First-principles data

| crystal | symmetry | method | result | expt. |
|---|---|---|---|---|
| W2NbCuS6 | C2 | PBE | calculated smallest direct gap 1.26 eV | - |
| Al2Li2SiTe6 | Cc | r2SCANh | calculated smallest direct gap 1.62 eV; calculated band-gap energy (incl. SOC) 1.52 eV; theoretical density 4.15 g/cm3; E_hull (compound itself excluded from the hull) 29 meV atom⁻¹ | - |
| Mg4BaGeAs2 | R-3m | HSE06 | calculated smallest direct gap 1.67 eV | - |
| K2ZnC2O6 | R-3m | HSE06 | calculated smallest direct gap 5.08 eV | - |
| TlCsGe2Br6 | Fm-3m | HSEsol | calculated smallest direct gap 0.69 eV; calculated band-gap energy (incl. SOC) 0.52 eV; theoretical density 4.96 g/cm3; E_hull (compound itself excluded from the hull) 29 meV atom⁻¹ | - |
| TcP3 | Pnma | HSE06 | calculated smallest direct gap 0.94 eV | - |
| AlAs | - | HSE06 | calculated smallest direct gap 2.93 eV | smallest direct gap 3.02 eV (at room temperature) |
| BiTl2LiF6 | Fm-3m | HSE06 | calculated smallest direct gap 5.23 eV | - |
| Ra2SrMoO6 | R-3 | HSE06 | calculated smallest direct gap 3.61 eV; theoretical density 7.51 g/cm3; E_hull (compound itself excluded from the hull) -48 meV atom⁻¹ | - |
| LuBO3 | P2_12_12_1 | PBE | calculated smallest direct gap 5.41 eV | - |
| Fr2Rb2OBr2 | I4/mmm | r2SCAN+rVV10 | calculated smallest direct gap 0.94 eV | - |
| Li6PdI8 | Fm-3m | r2SCAN | calculated smallest direct gap 0.65 eV | - |
| BiRhO3 | Pnma | HSE06 | calculated smallest direct gap 1.99 eV; calculated band-gap energy (incl. SOC) 1.67 eV | band gap 1.3 eV (powder, diffuse reflectance) |
| Ba2MgTeO6 | Fm-3m | HSE06 | calculated smallest direct gap 4.09 eV | - |
| Cr2AlMgO6 | R3 | PBE | calculated smallest direct gap 0.15 eV | - |
| CuAgF6 | P312 | HSE06 | calculated smallest direct gap 2.94 eV | - |